Computed values

Experiment gives undoped BaZr0.5Sn0.5O3 (alloy, Pm-3m) a band gap of 4.2 eV (UV-vis diffuse reflectance at room temperature). With HSE06@PBE, we obtain for a neutral Zr interstitial in Ba2ZrSnO6 (space group P4/mmm) (30-atom cell) a computed widest band gap in the vicinity of the Fermi level of 2.251 eV and a computed occupied-unoccupied gap of 1.036 eV.

Calculations on a neutral scandium vacancy (site 3 of 3) in YSc₃InN₅ (space group Imm2) (30-atom supercell) with LDA yield a computed widest band gap in the vicinity of the Fermi level of 1.243 eV and a computed occupied-unoccupied gap of 0.000 eV.

With r²SCAN, we obtain for a neutral zinc vacancy (next to 4 S) in ordered ZnS₀.₅Se₀.₅ (space group R3m) (32-atom supercell) (remark: doubtful: the moment doesn't fit the electron count, so bands are partly filled on this k-mesh) a computed widest band gap in the vicinity of the Fermi level of 2.101 eV and a computed occupied-unoccupied gap of 0.000 eV.

Experimentally, Si0.5Ge0.5 (alloy, amorphous) has an optical gap of 1.43 eV (film, hydrogenated a-Si,Ge:H, about 50 at.% Ge, magnetron sputtered, Tauc plot). Calculations on ordered Si₀.₅Ge₀.₅ (space group P1) with LDA yield a computed widest band gap in the vicinity of the Fermi level of 0.522 eV and a computed occupied-unoccupied gap of 0.522 eV.

Calculations on a silicon dopant on a phosphorus site (site 3 of 5) in ordered In₀.₄Ga₀.₂Al₀.₄P (space group Cm) (1 in every 15 substituted) with LAK yield a computed widest band gap in the vicinity of the Fermi level of 1.815 eV and a computed occupied-unoccupied gap of 0.000 eV.

With HSE06, we obtain for a neutral W vacancy (next to 5 Se and 1 Te) in WSeTe (space group Pm) (24-atom cell) a computed widest band gap in the vicinity of the Fermi level of 0.460 eV and a computed occupied-unoccupied gap of 0.460 eV.

Calculations on ordered Sc₀.₅Al₀.₅N (space group R3̄m) with PBEsol yield a computed widest band gap in the vicinity of the Fermi level of 0.648 eV and a computed occupied-unoccupied gap of 0.648 eV.

Calculations on NaLiNb2O6 (space group R3) with PBE0@PBE yield a computed widest band gap in the vicinity of the Fermi level of 5.831 eV and a computed occupied-unoccupied gap of 5.831 eV.

In experiments on undoped SnS2 (P-3m1), the band gap is 2.28 eV (single crystal, XPS and inverse photoemission). With HSE06@PBE, we obtain for Hf substituting for Sn in 2H-SnS2 (space group P-3m1) (1 in 9) a computed widest band gap in the vicinity of the Fermi level of 1.826 eV and a computed occupied-unoccupied gap of 1.826 eV.

Experimentally, undoped SiO2 (phase not stated) has a band gap of 9.0 eV (300 K). Calculations on a neutral interstitial fluorine atom in silica (space group P1) (24-atom supercell) with vdW-DF-C09 yield a computed widest band gap in the vicinity of the Fermi level of 5.766 eV and a computed occupied-unoccupied gap of 0.000 eV.

With PBE+rVV10L, we obtain for a neutral magnesium vacancy (site 2 of 2) in ordered Mg₀.₃₇₅Zn₀.₆₂₅O (space group Amm2) (32-atom supercell) (remark: doubtful: the moment doesn't fit the electron count, so bands are partly filled on this k-mesh) a computed widest band gap in the vicinity of the Fermi level of 1.503 eV and a computed occupied-unoccupied gap of 0.000 eV.

With PBE0@PBE, we obtain for Al4P3Sb (space group Cm) a computed widest band gap in the vicinity of the Fermi level of 1.964 eV and a computed occupied-unoccupied gap of 1.964 eV.

In the lab, undoped BaZr0.5Ti0.5O3 (alloy, Pm-3m) shows a band gap of 3.3 eV (diffuse reflectance). With PBEsol, we obtain for an indium dopant on a titanium site in ordered BaZr₀.₅Ti₀.₅O₃ (space group Pmm2) (1 in every 4 substituted) (remark: doubtful: the moment doesn't fit the electron count, so bands are partly filled on this k-mesh) a computed widest band gap in the vicinity of the Fermi level of 2.813 eV and a computed occupied-unoccupied gap of 0.000 eV.

Calculations on a neutral gallium self-interstitial in YIn₂GaO₆ (space group R3) (40-atom supercell) with PBE yield a computed widest band gap in the vicinity of the Fermi level of 1.183 eV and a computed occupied-unoccupied gap of 0.000 eV.

As measured, GaAlO3 (alloy, R-3c) has a band gap of 6.45 eV (film, XPS energy-loss onset). Calculations on a neutral Ga interstitial in GaAlO3 (space group Cc) (30-atom cell) with r2SCAN+SOC yield a computed widest band gap in the vicinity of the Fermi level of 2.749 eV and a computed occupied-unoccupied gap of 0.000 eV.

With HSE03, we obtain for a free-standing 2D crystal of tungsten disulfide a computed widest band gap in the vicinity of the Fermi level of 2.179 eV and a computed occupied-unoccupied gap of 2.179 eV.

With r²SCAN, we obtain for a silicon dopant on a bismuth site in In₂Al₂P₃Bi (space group Pm) (1 in every 4 substituted) a computed widest band gap in the vicinity of the Fermi level of 0.414 eV and a computed occupied-unoccupied gap of 0.000 eV.

Calculations on a selenium dopant on an arsenic site (site 5 of 8) in ordered In₀.₁₂₅Ga₀.₈₇₅As (space group P1) (1 in every 16 substituted) with r²SCAN yield a computed widest band gap in the vicinity of the Fermi level of 0.581 eV and a computed occupied-unoccupied gap of 0.000 eV.

With LDA, we obtain for ordered MoSSe₀.₅Te₀.₅ (space group P3m1) (at a (0001) biaxial strain of -3%) a computed widest band gap in the vicinity of the Fermi level of 0.457 eV and a computed occupied-unoccupied gap of 0.457 eV.

With PBE, we obtain for a tungsten dopant on a gallium site in ScGaO₃ (space group R3c) (1 in every 8 substituted) a computed widest band gap in the vicinity of the Fermi level of 2.973 eV and a computed occupied-unoccupied gap of 0.590 eV.

Calculations on tin(IV) fluoride (space group I4/mmm) with HSE06 yield a computed widest band gap in the vicinity of the Fermi level of 5.663 eV and a computed occupied-unoccupied gap of 5.663 eV.

When W0.5Mo0.5SSe (alloy, P63/mmc) is measured, the optical gap is 1.74 eV (nanostructure, UV-Vis absorbance). Calculations on ordered W₀.₅Mo₀.₅SSe (space group Cm) with PBE+D3(BJ) yield a computed widest band gap in the vicinity of the Fermi level of 0.765 eV and a computed occupied-unoccupied gap of 0.765 eV.

In the lab, ZnS (F-43m) shows a band gap of 3.7 eV (sphalerite, 0 K). With rSCAN, we obtain for zincblende zinc sulphide (space group F4̄3m) a computed widest band gap in the vicinity of the Fermi level of 2.636 eV and a computed occupied-unoccupied gap of 2.636 eV.

Calculations on an oxygen dopant on a fluorine site (1-fold site) in thallium tetrafluoroaluminate (space group I4/mcm) (1 in every 16 substituted) with HSE06@PBE yield a computed widest band gap in the vicinity of the Fermi level of 3.114 eV, a computed occupied-unoccupied gap of 1.487 eV and a max. atomic spin moment ms of 0.283 μB.